Benchmark for GdPS4 (I41/acd)

### Volume
| source | value | notes |
|---|---|---|
| measured | 22.82 Å³/atom | diffraction |
| DFT (r2SCAN) | 23.33 Å³/atom | calculated |